Simulation summary

Task: estimate the hybrid DFT (HSE06) result for orthorhombic TlVO(SO₄)₂ (space group P2₁2₁2₁).
Answer: theoretical direct gap Eg^dir 2.96 eV, theoretical band gap including spin-orbit coupling 2.72 eV and theoretical direct band gap with SOC 2.95 eV

Q: What does hybrid DFT (HSE06) give for hexagonal Ba₅V₃O₁₂Cl (space group P6₃/m)?
A: The theoretical direct gap Eg^dir is 5.66 eV and the theoretical band gap including spin-orbit coupling is 5.62 eV.

Q: What does hybrid DFT (HSE06) give for tetragonal Li₂CuSiO₄ (space group I4̄2m)?
A: The theoretical direct gap Eg^dir is 3.62 eV.

Task: estimate the hybrid DFT (HSE06) result for orthorhombic Cr₂SeSCl₂ (space group Pmm2).
Answer: theoretical direct gap Eg^dir 1.46 eV

Task: estimate the hybrid DFT (HSE06) result for La2TaVN5 (space group P21).
Answer: theoretical direct gap Eg^dir 0.17 eV

Q: What does hybrid DFT (HSE06) give for monoclinic Na₃CeU₂Se₆ (space group C2/m)?
A: The theoretical direct gap Eg^dir is 0.90 eV.

Q: What does hybrid DFT (HSE06) give for tetragonal Mn₂IrS₄ (space group P4₁22)?
A: The theoretical direct gap Eg^dir is 0.88 eV and the theoretical band gap including spin-orbit coupling is 0.69 eV.

Task: estimate the hybrid DFT (HSE06) result for Ag2AmBr8 (space group C2/m).
Answer: theoretical direct gap Eg^dir 0.87 eV

Task: estimate the r2SCAN+rVV10 result for orthorhombic C₇H₈N₄ (space group P2₁2₁2).
Answer: theoretical direct gap Eg^dir 4.74 eV

Q: What does r2SCAN+U give for rhombohedral Ca₃Cr₂(SeO₃)₆ (space group R3̄c)?
A: The theoretical direct gap Eg^dir is 3.18 eV.

Q: What does hybrid DFT (HSE06) give for monoclinic CsCoRhSe₃ (space group P2₁/m)?
A: The theoretical direct gap Eg^dir is 1.96 eV.

Q: What does hybrid DFT (HSE06) give for C16H11ClO2 (space group P-1)?
A: The theoretical direct gap Eg^dir is 3.62 eV and the theoretical band gap including spin-orbit coupling is 3.58 eV.

Task: estimate the hybrid DFT (HSE06) result for triclinic C₁₀H₁₃Cl₃S₂Se (space group P1̄).
Answer: theoretical direct gap Eg^dir 3.52 eV and theoretical band gap including spin-orbit coupling 3.45 eV

Q: What does hybrid DFT (HSE06) give for BaGeO2(OH)2 (space group Cc)?
A: The theoretical direct gap Eg^dir is 5.90 eV and the theoretical band gap including spin-orbit coupling is 5.86 eV.

Q: What does hybrid DFT (HSE06) give for rhombohedral Ag₄Mn₃O₈ (space group R32)?
A: The theoretical direct gap Eg^dir is 2.03 eV.

Q: What does hybrid DFT (HSE06) give for monoclinic AgPSe₃ (space group C2/m)?
A: The theoretical direct gap Eg^dir is 1.73 eV and the theoretical band gap including spin-orbit coupling is 1.52 eV.

Q: What does hybrid DFT (HSE06) give for orthorhombic Ba₃PtSe₂ (space group Immm)?
A: The theoretical direct gap Eg^dir is 2.67 eV, the theoretical band gap including spin-orbit coupling is 2.48 eV and the theoretical direct band gap with SOC is 2.51 eV.

Task: estimate the hybrid DFT (HSE06) result for orthorhombic V₆O₁₁ (space group Cmcm).
Answer: theoretical direct gap Eg^dir 0.86 eV

Task: estimate the DFT (r2SCAN) result for trigonal Li₂CeF₆ (space group P3̄1m).
Answer: theoretical direct gap Eg^dir 3.17 eV

Task: estimate the hybrid DFT (HSE06) result for rock salt BaSe (space group Fm3̄m).
Answer: theoretical direct gap Eg^dir 3.04 eV, theoretical band gap including spin-orbit coupling 2.66 eV and theoretical direct band gap with SOC 2.86 eV
When it is measured, the smallest direct gap is 3.66 eV (NaCl structure, 2 K, at X) and the band gap is 3.58 eV.

Q: What does hybrid DFT (HSE06) give for trigonal PtCrPaO₆ (space group P3̄1c)?
A: The theoretical direct gap Eg^dir is 3.35 eV and the theoretical band gap including spin-orbit coupling is 3.28 eV.

Q: What does hybrid DFT (HSE06) give for rhombohedral Mg₃VBr₈ (space group R3̄m)?
A: The theoretical direct gap Eg^dir is 4.26 eV.

Task: estimate the hybrid DFT (HSE06) result for Rb2CePu2S6 (space group C2/m).
Answer: theoretical direct gap Eg^dir 1.14 eV

Q: What does hybrid DFT (HSE06) give for trigonal SrSn(SO₄)₂ (space group P3̄)?
A: The theoretical direct gap Eg^dir is 4.98 eV, the theoretical band gap including spin-orbit coupling is 4.84 eV and the theoretical direct band gap with SOC is 4.94 eV.